First-principles data

Formula  Space group  Method  Volume per atom [Å³/atom]  lab value
B4 Cd1 Nb1 Zr2  No. 187  r2SCAN meta-GGA  12.9  -
wurtzite AgBr  No. 186  r2SCAN meta-GGA  30.5  AgBr (Fm-3m): volume = 24.04 Å³/atom (diffraction)
Ba1 La1 Mo1 O6 Tc1  No. 7  r2SCAN+U  13.3  -
Hf1 O9 Sr3 V2  No. 164  r2SCAN meta-GGA  12.1  -
Hf1 N2 Y1  No. 166  r2SCAN meta-GGA  12.9  -
brannerite-type MnV₂O₆  -  r2SCAN meta-GGA  11.2  volume = 11.39 Å³/atom (diffraction)
B1 Ga7 N8  No. 8  r2SCAN meta-GGA  10.6  -
Ba6 K2 Pt3  No. 164  r2SCAN+rVV10  49.4  -
Cs6 Hf1 Mn1 O6  No. 4  r2SCAN+U  25.0  -
As4 Gd2 Sr1 Th1  No. 13  r2SCAN meta-GGA  27.5  -
Pt3 S1 Sn1  No. 221  r2SCAN meta-GGA  19.2  -
Ba1 Bi2 K1 O6  No. 225  r2SCAN+rVV10  15.4  -
Te2 Tl1  No. 164  optB86b-vdW  31.8  -
NaCuMn4Te6  Cm  r2SCAN meta-GGA  31.4  -
Cu3 Mg2 O6 Ta1  No. 12  r2SCAN+U  11.8  -
Ca2LuO2N  I4/mmm  r2SCAN meta-GGA  13.6  -